crystal; symmetry; theory; result; expt.
hexagonal gallium nitride; -; GFN1-xTB (tight binding); "elastic constant C44 42.42 GPa; Poisson's ratio (Hill average) 0.268; Vickers hardness (empirical estimate) 7.978 GPa; longitudinal speed of sound in a polycrystal 5.579 km/s; transverse speed of sound in a polycrystal 3.139 km/s; elastic Debye temperature 442.6 K"; C44 = 105 GPa (298 K), Poisson's ratio = 0.255 (isotropic average of measured elastic constants), Vickers hardness = 12 GPa (wurtzite, single crystal, 2 N load, average, as-grown, Vickers indentation), longitudinal speed of sound = 7.799 km/s (single crystal, average of measured single-crystal elastic constants), transverse speed of sound = 4.44 km/s (from the single-crystal elastic constants), Debye temperature = 600 K (298 K)
rhombohedral AgCuCl₂; R3m; PET-OMAD-S (machine-learned potential); elastic constant C44 5.71 GPa; -